First-principles data

gallium aluminum nitride (GaAl2N3) (No. 119) by PBE0 → theoretical smallest direct gap 5.309 eV; vs experiment: GaAl2N3 (alloy, P63mc): band gap = 4.87 eV (film, optical transmittance and reflectance)
stannite Cu2CdGeSe4 (I-42m), -3.6% biaxial strain in the (001) plane by DFT-PBEsol → lowest optical phonon at the zone centre (negative if imaginary) 42.96 cm⁻¹
Ga4N2PAs (No. 160), lattice fixed to that of Al4N2PAs by HISS → density of states within about 0.2 eV of the Fermi level 0.045 states/eV per atom
intermetallic CrCu3 (No. 221) by DFT-HSE06 → volume 13.2 Å³/atom